Formula & Symmetry & Theory & Incompressibility [GPa] & expt. \\
\hline
L10 PdMn & P4/mmm & r2SCAN & 143 & - \\
copper titanate & C2/m & r²SCAN+U & 110 & - \\
Bi2O3 & C2/c & r²SCAN+rVV10 & 38 & Bi2O3 (alpha, monoclinic, P21/c): bulk modulus 85.4 GPa (powder, 300 K, high-pressure synchrotron XRD) \\
AgLiF$_4$ & C2/c & r2SCAN & 41 & - \\
TcReB$_4$ & Pmma & r2SCAN & 338 & - \\
TiTa2Nb2N6 & C2/m & PBEsol & 293 & - \\
BiLaTeO$_6$ & P2$_1$2$_1$2$_1$ & r2SCAN & 81 & - \\
SnFe$_9$ & P4/m & r2SCAN & 151 & - \\
ZrHfB$_4$ & P6/mmm & r2SCAN & 250 & - \\
Fe3RuS8 & P2/m & r²SCAN+rVV10 & 163 & - \\
LaCa$_3$O$_4$ & Pm$\bar{3}$m & r2SCAN & 120 & - \\
VAuCu$_2$Se$_4$ & P$\bar{3}$m1 & r2SCAN & 69 & - \\
Y6FeSb2 & P-62m & r2SCAN & 61 & - \\
CoMgB$_4$ & Pbam & r2SCAN & 211 & - \\
NiHoC$_2$ & Amm2 & r2SCAN & 174 & - \\
NbW$_2$GeSi$_5$ & #107 & r2SCAN & 208 & - \\